First-principles data

crystal; space group; system; method; remark; calculated smallest valence-to-conduction band gap at the same k-point [eV]; measured
WIn₂O₆; P4₂/mnm, No. 136; -; hybrid DFT (HSE06); -; 2.943; -
α-PtO2; P-3m1; sheet, 2 layers; HSE06@PBE; -; 3.550; -
ScGeBiTe₄; R3m, No. 160; -; HSEsol; -; 1.189; -
HgCdTe₂ (112̄0); R3m, No. 160; 7.0 Å thick film; DFT (r2SCAN); -; 1.324; -
α-aluminum hydride (112̄0); -; 11.0 Å thick film; hybrid DFT (HSE06); -; 3.536; bulk AlH3 (R-3c): optical gap 3.72 eV (powder, UV-vis diffuse reflectance absorption edge)
TiPbBr₆; R3, No. 146; nanosheet, number of layers: 1; DFT-PBEsol; -; 1.467; -
Pb₂TeS (110); P4/mmm, No. 123; 6.3 Å thick film; TPSS; -; 1.089; -
wurtzite cadmium sulfide (101̄0); P6₃mc, No. 186; 7.2 Å thick film; PBE0@PBE; -; 3.230; bulk CdS (P63mc): band gap 2.58 eV (at 1.3 K)
SnPb₄Se₅; I4/mmm, No. 139; -; hybrid DFT (HSE06); doubtful: the step to a band edge, which was taken from another method's bands, may not hold here; 0.216; -
Al₃GaO₆ (112̄0); R3̄, No. 148; 9.7 Å thick film; DFT-PBE; -; 3.184; Al3GaO6 (alloy, R-3c): band gap 7.88 eV (film, XPS energy-loss onset)
AlInN₂; R3m, No. 160; -; HSE06@PBE; -; 1.929; Al0.5In0.5N (alloy, wurtzite, P63mc): optical gap 2.56 eV (film, sputtered on sapphire, degenerate n-type 10^20-10^21 cm-3, Burstein-Moss shifted)
thorite (thorium silicate); -; (100) face, 10.7 Å thick film; DFT-PBEsol; -; 4.592; -
NaAgO2; C2/m; (100) surface, 5.6 Å film; DFT-PBEsol; -; 1.060; -
BiSbS₃; C2/m, No. 12; -; HSE06@PBE; -; 1.127; -
2H ε-gallium selenide; -; nanosheet, number of layers: 1; LDA+SOC; -; 1.943; bulk GaSe (2H epsilon layered hexagonal, P-6m2): smallest direct gap 2.02 eV (300 K, optical absorption)
rutile tin dioxide (100); P4₂/mnm, No. 136; 9.5 Å thick film; hybrid DFT (HSE06); -; 3.231; bulk SnO2 (rutile, P42/mnm): band gap 3.6 eV (direct, low temperature)